As measured, LiN3 (C2/m) has a formation enthalpy of 10.79 kJ/mol (thermochemical measurement). We ran HSE06 on lithium azide (LiN3) and found that its ΔE_f is -0.04 eV atom⁻¹. We ran r²SCAN+rVV10 on InBF4 (indium(I) tetrafluoroborate) (space group I41/amd, No. 141) and found that its ΔE_f is -2.73 eV atom⁻¹. We ran HSE06 on As1 Ir1 Sn1 (space group P21/c, No. 14) and found that its ΔE_f is -0.43 eV atom⁻¹. We ran r²SCAN on Cr2 Na1 O8 Y1 (space group I-4m2, No. 119) and found that its ΔE_f is -2.40 eV atom⁻¹. We ran r²SCAN on ThOs3C (space group Pm-3m) and found that its ΔE_f is 0.06 eV atom⁻¹. We ran r²SCAN on ZrTiN (space group Imma) and found that its ΔE_f is -1.42 eV atom⁻¹. We ran r²SCAN on O6 Pb3 Ti1 (space group R3, No. 146) and found that its ΔE_f is -1.75 eV atom⁻¹. As measured, CuGaTe2 (I-42d) has a formation enthalpy of -168.2 kJ/mol, or -0.4358 eV/atom. We ran r²SCAN+rVV10 on CuGaTe2 (space group P-4m2) and found that its ΔE_f is -0.31 eV atom⁻¹. When SnTaS2 (space group R-3m) is calculated with vdW-DF-cx, the ΔE_f is -0.88 eV atom⁻¹. When In1 Sr3 (space group Fm-3m, No. 225) is calculated with r²SCAN, the ΔE_f is -0.19 eV atom⁻¹. We ran PBE on Pd2 Si2 Sr1 (space group I4/mmm, No. 139) and found that its ΔE_f is -0.74 eV atom⁻¹. When P3-type sodium cobalt oxide is calculated with r²SCAN+U, the ΔE_f is -1.50 eV atom⁻¹. When As2 Ge1 K2 (space group Ibam, No. 72) is calculated with r²SCAN+rVV10, the ΔE_f is -0.51 eV atom⁻¹. When Al1 B2 Bi1 O6 (space group C2, No. 5) is calculated with r²SCAN, the ΔE_f is -2.46 eV atom⁻¹. We ran r²SCAN on HgSbF4 (space group P1) and found that its ΔE_f is -2.07 eV atom⁻¹. We ran PBE+D3 on Br1 I1 Zr1 (space group P21/m, No. 11) and found that its ΔE_f is -1.10 eV atom⁻¹. When Bi1 H1 Li2 Mg1 (space group Immm, No. 71) is calculated with optB86b-vdW, the ΔE_f is -0.32 eV atom⁻¹. We ran r²SCAN on B2 Os1 Ru1 (space group Imm2, No. 44) and found that its ΔE_f is -0.23 eV atom⁻¹. When Li3ScAs2 (space group P-3m1) is calculated with r²SCAN, the ΔE_f is -1.05 eV atom⁻¹. We ran r²SCAN on lead-tin yellow type I (Pb2SnO4) (space group P42/mbc, No. 135) and found that its ΔE_f is -1.54 eV atom⁻¹. When P3 Te2 Zr4 (space group P-3m1, No. 164) is calculated with r²SCAN+rVV10, the ΔE_f is -1.40 eV atom⁻¹. When Hg1 Pd1 Pt3 S5 (space group C2, No. 5) is calculated with r²SCAN+rVV10, the ΔE_f is -0.44 eV atom⁻¹. When LiSGaF (LiSrGaF6) (space group P-31c, No. 163) is calculated with r²SCAN+rVV10, the ΔE_f is -3.48 eV atom⁻¹. We ran PBE on A15 Nb3Ga and found that its ΔE_f is -0.19 eV atom⁻¹. As measured, Hg3 Li1 (P63/mmc) has a formation enthalpy of -112.1 kJ/mol (291 K, thermochemical data quoted from Bichowsky and Rossini). When Hg3 Li1 (space group Pm-3m, No. 221) is calculated with r²SCAN, the ΔE_f is -0.18 eV atom⁻¹. When Cu2 Na2 S4 Zr1 (space group C2/m, No. 12) is calculated with r²SCAN, the ΔE_f is -1.23 eV atom⁻¹. We ran r²SCAN on La3NiN (space group Pnma) and found that its ΔE_f is -0.74 eV atom⁻¹. When BN (F-43m) is measured, the formation enthalpy is -266.9 kJ/mol (powder, 298.15 K, fluorine bomb calorimetry). When cubic boron nitride is calculated with r²SCAN, the ΔE_f is -1.32 eV atom⁻¹. When ZrHS (space group P-6m2) is calculated with r²SCAN, the ΔE_f is -1.17 eV atom⁻¹. We ran r²SCAN on BaIr2B2 (space group Fddd) and found that its ΔE_f is -0.61 eV atom⁻¹. When Fe1 Li2 O6 Tc1 (space group R3, No. 146) is calculated with r²SCAN+U, the ΔE_f is -1.79 eV atom⁻¹. When CsScI3 (space group P63/mmc) is calculated with r²SCAN+rVV10, the ΔE_f is -1.53 eV atom⁻¹.